F4 Na1 Y1 [R-3m], +0.5% [0001] uniaxial strain / PBE (remark: doubtful) / lowest zone-center optical phonon frequency (negative if imaginary): 93.67 cm-1
LiMnSeTe [Cm], +1.5% uniaxial strain along [100] / PBE / magnetic moment per atom: 0.0 μB/atom
Al1 La2 O6 V1 [P4/mmm] / PBE / density of electronic states g(E) within roughly 0.2 eV on either side of the Fermi level: 0.216 states/eV per atom / spin polarization near EF: 83.08 % / largest local spin magnetic moment μ_spin: 1.534 μB
As3 In4 Sb1 [Cm], biaxially strained by +2% in the (001) plane, cell otherwise fixed / PBEsol / theoretical E_gap: 0.0 eV
ZrVN2 [P4/mmm] / PBEsol / magnetic moment per atom: 0.2 μB/atom
As3 Ga2 In2 Sb1 [Cm] / SevenNet-l3i5 (machine-learned potential) / modulus of rigidity (Hill average): 21.81 GPa / Hill Young's modulus EH: 56.83 GPa / Voigt-Reuss-Hill Poisson ratio ν_VRH: 0.302 / Vickers hardness HV from an empirical formula: 3.294 GPa / longitudinal acoustic velocity (polycrystalline average): 3.821 km s⁻¹ / isotropic aggregate VS: 2.033 km s⁻¹
TiRu3O8 [C2/m], -2% uniaxial strain along [001] / r2SCAN / cell parameter a: 9.182 angstrom / lattice parameter b: 6.127 angstrom / cell parameter along the c axis: 4.458 angstrom / ρ_calc: 6.345 g cm⁻³ / average distance from each atom to its closest neighbor: 1.937 angstrom / minimum distance from O to its nearest neighbors: 1.935 angstrom
Br2 Cd3 Cl2 F2 [Fmmm], -0.5% [001] uniaxial strain / LDA (remark: doubtful) / harmonic mean of the directional hole effective masses: 0.650 m_0
Cs2 Mn1 S2 [Ibam] / revPBE / magnetic moment per atom: 1.0 μB/atom
Hf1 O6 Sr2 Ti1 [I4/m] / SevenNet-0 (machine-learned potential) / enthalpy of formation: -3.3 eV/atom
C2 Hf1 N3 Nb4 [R3m], P = 16 GPa / r2SCAN / theoretical E_gap: 0.0 eV
TiNb [P3m1] / PET-OMat-S (machine-learned potential) / enthalpy of formation: 0.1 eV/atom
Li1 O1 Rb1 S1 [P3m1] / PBEsol+D3 / atomic volume: 22 Å³ per atom
GaS, sheet, -1.5% uniaxial strain in its plane, at right angles to a shortest lattice vector / PBE / EA: 3.6 eV
Na1 S1 Se1 V1 [P-6m2] / MS2 (remark: doubtful: it includes the strain energy of another functional's geometry) / enthalpy of formation: -1.0 eV/atom
Al3GaO6 [R3] / PBE0 / theoretical minimum direct energy gap: 7.187 eV [measured: Al3GaO6 (alloy, R-3c): band gap 7.88 eV (film, XPS energy-loss onset)]